half-Heusler HfIrBi in F-43m
functional: r²SCAN
ΔHf: -0.71 eV/atom

4H-SrMnO3 in P63/mmc
functional: r2SCAN+U
maximum atomic magnetic moment μ_max: 2.51 μ_B
volume magnetization μ0M: 0.00 T
energy gain of the FM state over the most stable alternative spin configuration: -71 meV per magnetic atom
experiment: SrMnO3 (Pm-3m): ordered moment 2.6 μB (for Mn, 77 K, neutron diffraction)

Fe3H in I4/mmm, tetragonal
functional: r²SCAN
ΔHf: 0.03 eV/atom

Pt9Si in P4/nmm, tetragonal
functional: r²SCAN
ΔHf: -0.23 eV/atom